DFT results

HSE06 run on ordered GaP0.2As0.8 (I-4m2), biaxially strained by -1.6% in the (001) plane finished: calculated lowest direct bandgap = 1.638 eV, E_strained − E_unstrained = 4.809 meV atom⁻¹, average in-plane stress (tensile positive) = -2.195 GPa; vs experimental value: unstrained GaP0.2As0.8 (alloy, F-43m): band gap = 1.65 eV (300 K, direct, electroreflectance)
HSE06+D3 run on CS2 (Cmce) finished: calculated lowest direct bandgap = 4.251 eV
MGGAC run on Bi2Mg2Sr (P-3m1) finished: calculated lowest direct bandgap = 2.097 eV
DD-r2SCANH run on hexacelsian (Al2BaSi2O8) (P-3) finished: calculated lowest direct bandgap = 9.101 eV
DD-r2SCANH run on ZnTa2O6 (P42/mnm), +3% uniaxial strain along [001], other dimensions held finished: calculated lowest direct bandgap = 4.949 eV; vs experimental value: unstrained ZnTa2O6 (Pbcn): band gap = 4.36 eV
r²SCAN run on chalcopyrite ZnSiN2 finished: calculated lowest direct bandgap = 3.956 eV
HSE06 run on CdNaPSe4 (I-4) finished: calculated lowest direct bandgap = 3.255 eV
HSEsol run on Al3Ga4As3Sb4 (R3m), at the lattice parameters of Ga4Al3P3Sb4 finished: calculated lowest direct bandgap = 0.404 eV
PBEsol run on Mg2Li2SbAs (P4mm) finished: calculated lowest direct bandgap = 0.736 eV
WC run on LiGeP (P3m1) finished: calculated lowest direct bandgap = 1.639 eV
HSE06+D3 run on cyclohexasulfur (S), under 0.5 GPa pressure finished: calculated lowest direct bandgap = 3.395 eV
HSE06 run on BeCd5S4Se2 (Cm) finished: calculated lowest direct bandgap = 2.090 eV
GW (G₀W₀@HSE06) run on ZnHg2CdS4 (Cm), [100] axis strained uniaxially by -1.5% finished: calculated lowest direct bandgap = 1.506 eV
HISS run on InSbSe3 (Cmc2_1) finished: calculated lowest direct bandgap = 1.535 eV; vs experimental value: InSbSe3 (Pnma): band gap = 0.92 eV (optical measurement)
HSE12s run on wurtzite BeS (P6_3mc), under 8 GPa pressure finished: calculated lowest direct bandgap = 6.303 eV
HISS run on Ca4SeSF4 (C2/m) finished: calculated lowest direct bandgap = 4.657 eV
ωB97X run on CdRbCl3 (P6_3/mmc), biaxially strained by -0.75% in the (10-10) plane finished: calculated lowest direct bandgap = 9.698 eV
r2SCAN+D3(BJ) run on SnAl2BaO6 (P-3m1) finished: calculated lowest direct bandgap = 2.243 eV
DD-RSH-CAM run on AlS (P6_3/mmc), under 3 GPa pressure finished: calculated lowest direct bandgap = 3.438 eV
r²SCAN run on CaLi4N2 (I4_1/amd), at the lattice parameters of Li4SrN2 finished: calculated lowest direct bandgap = 1.653 eV
GLLB-SC run on SrBaGe (F-43m) finished: calculated lowest direct bandgap = 0.800 eV
DD-r2SCANH run on 3R-WS2, under 1.5 GPa pressure finished: calculated lowest direct bandgap = 2.418 eV; vs experimental value: WS2 (3R, R3m) at ambient pressure: smallest direct gap = 2.06 eV (77 K, A exciton transition energy, exciton binding not added)
HSE06 run on PbHOBr (P6_3mc) finished: calculated lowest direct bandgap = 3.996 eV
DSH+SOC run on CdNaKS2 (P2/c), at the lattice parameters of KAgCdS2 finished: calculated lowest direct bandgap = 3.415 eV
PBEsol run on Li3BrICl (Cc) finished: calculated lowest direct bandgap = 4.321 eV
HSE06 run on SnCu4As10 (R3m) finished: calculated lowest direct bandgap = 0.935 eV
AK13 run on FrBrCl (C2/m) finished: calculated lowest direct bandgap = 2.731 eV
HSE06 run on Mg2Zn2HfSnO8 (C2/m) finished: calculated lowest direct bandgap = 4.362 eV
rVV10 run on TiZr2S3Se3 (R3) finished: calculated lowest direct bandgap = 0.669 eV
AM05 run on BaSe (R3m) finished: calculated lowest direct bandgap = 2.587 eV; vs experimental value: BaSe (NaCl structure, Fm-3m): smallest direct gap = 3.66 eV (2 K, at X)
evGW0@r2SCAN run on In2ScYN4 (R-3m), under 15 GPa pressure finished: calculated lowest direct bandgap = 3.372 eV
optPBE-vdW run on CrMgO4 (Cmcm), at the lattice parameters of MgMoO4 finished: calculated lowest direct bandgap = 2.284 eV